Calculated properties

According to r2SCAN, Y3Te4 in I4/mmm has a volume of 32.9 Å3/atom.

At the r²SCAN+rVV10 level, Sc₂Te₃ in Fddd shows a volume of 29.7 Å3/atom. Experiment gives it a volume of 29.41 Å³/atom (298 K, diffraction).

According to r2SCAN, RbCu₂TaTe₄ in Ama2 has a volume of 32.1 Å3/atom.

According to HSE06+D3, GeSiSe₃ in P2₁/c has a volume of 25.3 Å3/atom.

According to HSE06, In₅P₃Te₃ in Pmm2 has a volume of 30.2 Å3/atom.

At the r2SCAN level, Pd16S7 in I-43m shows a volume of 15.8 Å3/atom. As measured, it has a volume of 15.48 Å³/atom (diffraction).

According to r2SCAN, Rb2HfF6 in P-3m1 has a volume of 17.1 Å3/atom. As measured, it has a volume of 17.43 Å³/atom (diffraction).

According to PBEsol, NaTa₃N₅ in Cmcm has a volume of 11.6 Å3/atom. Experimentally, NaTa3N5 (Cmcm) has a volume of 11.69 Å³/atom (diffraction).

According to r2SCAN, B2 VRu has a volume of 13.5 Å3/atom. Experiment gives it a volume of 13.37 Å³/atom (diffraction).

At the r2SCAN level, manganotapiolite (MnTa₂O₆) shows a volume of 11.8 Å3/atom. In experiments on MnTa2O6 (Pbcn), the volume is 11.71 Å³/atom (diffraction).

At the HSE06 level, SrZrO3 in Cmcm shows a volume of 13.8 Å3/atom. In experiments on SrZrO3 (Pnma), the volume is 13.79 Å³/atom (diffraction).

At the r2SCAN level, Ti3Ni2Zn3 in P-62m shows a volume of 14.3 Å3/atom.

According to r2SCAN, CaZn7O8 in P3m1 has a volume of 12.4 Å3/atom.

At the r²SCAN+rVV10 level, ZrTe in P-6m2 shows a volume of 24.0 Å3/atom. Experimentally, it has a volume of 23.68 Å³/atom (diffraction).

At the r2SCAN level, SrSnO₃ in P6₃/mmc (non-spin-polarized) shows a volume of 15.4 Å3/atom. When SrSnO3 (Pnma) is measured, the volume is 13.07 Å³/atom (diffraction).

At the PBE0 level, scheelite ZrGeO₄ shows a volume of 10.4 Å3/atom. Experimentally, it has a volume of 10.41 Å³/atom (diffraction).